## YH6Cu3O6Cl3 (P-3m1)
DFT (PBEsol) results
remark: not the ground state
maximum site-projected spin moment: 0.640 Bohr magnetons

## IrCs2OCl5 (Cmcm), (001) facet, 4.3 Å thick
hybrid DFT (HSE06) results
maximum site-projected spin moment: 0.810 Bohr magnetons

## VWNb2S8 (Pmm2), neutral v(Nb) center (site 2 of 2), 24-atom host supercell
r2SCAN+D3(BJ) results
maximum site-projected spin moment: 0.618 Bohr magnetons

## V2CaO6 (C2/m), C(O) center (site 3 of 3), site fraction 1/18
PBEsol+SOC results
remark: doubtful: differences from other cells or methods may come from unequal k-meshes, smearings or other settings
maximum site-projected spin moment: 0.666 Bohr magnetons

## SrMnF6 (R-3m), (11-20) surface, 3.6 Å film
DFT (r2SCAN) results
maximum site-projected spin moment: 2.578 Bohr magnetons

## GeCu2O4 (C2/c)
r2SCAN+rVV10 results
maximum site-projected spin moment: 0.688 Bohr magnetons
experimental value: GeCu2O4 (I41/amd): ordered moment = 0.89 μB (for Cu, 2 K, neutron powder diffraction)

## HfVBr6 (P-31m)
rev-vdW-DF2 results
maximum site-projected spin moment: 2.463 Bohr magnetons

## Cu2LaO4 (I41/a), Hg(Cu) center, site fraction 1/8
hybrid DFT (HSE06) results
remark: doubtful: the cells may differ in a second way, such as a distortion that only some of them made, so their differences needn't come from the stated change
maximum site-projected spin moment: 0.712 Bohr magnetons

## K2FeGeTe4 (I-42m)
DFT (r2SCAN) results
maximum site-projected spin moment: 3.513 Bohr magnetons

## MnCuCs2Cl6 (I4/mmm), (100) facet, 14.4 Å thick
DFT (PBEsol) results
maximum site-projected spin moment: 3.858 Bohr magnetons

## RuBa2LiO6 (Fm-3m), (110) facet, 5.6 Å thick
DFT (r2SCAN) results
maximum site-projected spin moment: 0.506 Bohr magnetons

## Gd2O3, (11-20) thin film, thickness ~7 Å, Ga replacing the outermost Gd atoms
DFT (PBEsol) results
maximum site-projected spin moment: 6.771 Bohr magnetons